DFT results

YRh2Zn2 (P4/mbm), (100) slab, 7.2 Å film | DFT-r2SCAN | mean nearest-neighbour distance: 2.569 Å | distance between the top and bottom atomic planes of the slab: 5.718 Å | separation of the closest pair of atoms: 2.525 Å
NaSc7C6 (P2_1), far pair | DFT-PBEsol (remark: doubtful) | defect–defect interaction energy (negative if attractive): 0.565 eV
WSiO4 (I4_1md) | DFT-r2SCAN | ΔEf: -2.29 eV per atom
SmCoSb2 (P4/nmm) | DFT-PBEsol | density of states within about 0.2 eV of the Fermi energy: 2.611 states/eV per atom | spin polarisation in the vicinity of the Fermi level: 80.78 % | largest atomic spin magnetic moment: 5.548 μB
Sc4Rh3Cu (P4/mmm), (110) slab, 11.2 Å film | DFT-r2SCAN | density of states within about 0.2 eV of the Fermi energy: 0.684 states/eV per atom
CaLa2Zn (P4mm), (110) surface, 5.2 Å film | DFT-PBEsol | density of states within about 0.2 eV of the Fermi energy: 1.416 states/eV per atom
Sr4Sn2Bi5 (P2/m), (100) surface, 16.0 Å film | r²SCAN+SOC | work function Φ: 4.04 eV
Mo2S3Te (P2/m), sheet, 2 layers | r²SCAN+D3(BJ)+SOC | valence band maximum below the vacuum level: 4.56 eV
BaSe3 (Pc), neutral missing selenium atom (site 2 of 3), 32-atom cell | GW (G0W0@PBEsol) | calculated largest eigenvalue gap in the neighborhood of the Fermi level: 1.520 eV | calculated gap between the highest occupied and lowest unoccupied levels: 1.520 eV; vs lab value: undoped BaSe3 (P-421m): band gap = 1.6 eV (powder, optical absorption edge)
Rb2PdI6 (I4/m) | LAK (remark: doubtful) | hole effective mass (harmonic mean over directions): 1.025 m_e
YSc2Al3N6 (P2/m) | PET-MAD-S 1.6 (machine-learned potential) | arithmetic mean of the Voigt and Reuss shear moduli: 138.3 GPa | Young's modulus (Voigt–Reuss–Hill average): 329.1 GPa | Γ-point frequency of the computational cell's topmost phonon branch: 756.4 1/cm | Poisson's ratio (Voigt–Reuss–Hill average): 0.189 | longitudinal acoustic velocity (polycrystalline average): 9.104 km/s | speed of sound (shear waves, polycrystal): 5.636 km/s
Zr2Br3Cl3 (P-62m), I substituting for Cl, 1 in 9 | r²SCAN+D3(BJ) (remark: doubtful: the cells may differ in a second way, such as a distortion that only some of them made, so their differences needn't come from the stated change) | cell length a: 6.653 Å | unit cell dimension c: 6.188 Å | average bond length at the dopant site (2 nearest neighbors): 2.856 Å | lattice volume change on a per-atom basis: 2.533 %
TaIrCoAl (P4mm), hafnium at the tantalum position, 1 in 8 | PET-OMat-S (machine-learned potential) | energy of substitution: -0.34 eV
Ag2CdGeSe3Te (Amm2) | PET-OMAD-S (machine-learned potential) | cell volume per atom: 27.1 Å^3/atom
TaPd6Al (P4/mmm), silver at the palladium position (next to 4 Al and 8 Pd), 1 in 24 | PET-OMat-S (machine-learned potential) | energy of substitution: 0.83 eV
NaBa3SbO6 (R-3c), neutral missing antimony atom, 44-atom cell | DD-PBE0 | calculated largest eigenvalue gap in the neighborhood of the Fermi level: 2.181 eV | calculated gap between the highest occupied and lowest unoccupied levels: 2.105 eV | net spin magnetic moment per cell: 5 μB | largest atomic spin magnetic moment: 0.794 μB
Zr2Fe3Rh (P6_3/mmc) | PBEsol+DMFT | largest local d moment surviving at long times in the paramagnet: 0.766 μB | largest instantaneous d-shell magnetic moment: 1.977 μB
Mg2Pd3Sb (P-3m1), (11-20) slab, 4.5 Å film | DFT-HSE06 (remark: doubtful) | density of states within about 0.2 eV of the Fermi energy: 0.244 states/eV per atom
KClF2 (R-3m), (11-20) surface, 13.0 Å film | r²SCAN+D3(BJ)-ATM | valence band maximum below the vacuum level: 6.76 eV
VNbO4 (C2/m), (110) surface, 11.0 Å film | DFT-r2SCAN | valence band maximum below the vacuum level: 4.85 eV
CrIr2 (Cmcm), (001) slab, 4.2 Å film | HSE12 | calculated band-gap energy: 0.00 eV
Yb2H2BrCl (P4mm) | DFT-r2SCAN | bulk elastic modulus: 30 GPa
NaAgN2O4 (Fdd2), neutral missing oxygen atom (3-fold site), 32-atom cell | DSH | calculated largest eigenvalue gap in the neighborhood of the Fermi level: 4.560 eV | calculated gap between the highest occupied and lowest unoccupied levels: 4.560 eV | net spin magnetic moment per cell: 2 μB | largest atomic spin magnetic moment: 0.886 μB
Zr3N2 (R-3c) | SCAN (remark: doubtful: it includes the strain energy of another functional's geometry) | ΔEf: -1.64 eV per atom
ScNi2Al3 (P6_3/mmc), copper at the nickel position, 1 in 16 | DFT-HSE06 | density of states within about 0.4 eV of the Fermi energy: 0.305 states/eV per atom
Sc6BiO12 (R-3), (10-11) surface, 11.9 Å film | HSEsol | calculated band-gap energy: 0.00 eV
HfTi4C2N3 (I4mm), (110) slab, 8.6 Å film | DFT-HSE06 | calculated band-gap energy: 0.00 eV
Ag2MnAlS4 (I-4), neutral Ag vacancy (site 2 of 2), 32-atom cell | r²SCAN+rVV10 | spin polarisation in the vicinity of the Fermi level: 91.87 % | net spin magnetic moment per cell: 15 μB | largest atomic spin magnetic moment: 3.915 μB
TaVO5 (P4/nmm), titanium at the vanadium position, 1 in 4 | DFT-r2SCAN | energy of substitution: 0.55 eV
Mg2TiO4 (P4122), Fe substituting for Ti, 1 in 4 | DFT-HSE06 (remark: doubtful) | calculated largest eigenvalue gap in the neighborhood of the Fermi level: 3.202 eV
PdCuGa (I4mm) | DFT-r2SCAN | ΔEf: -0.34 eV per atom
VSiO3 (C2/c), (001) slab, 7.4 Å film | DFT-HSE06 (remark: not the ground state) | valence band maximum below the vacuum level: 4.48 eV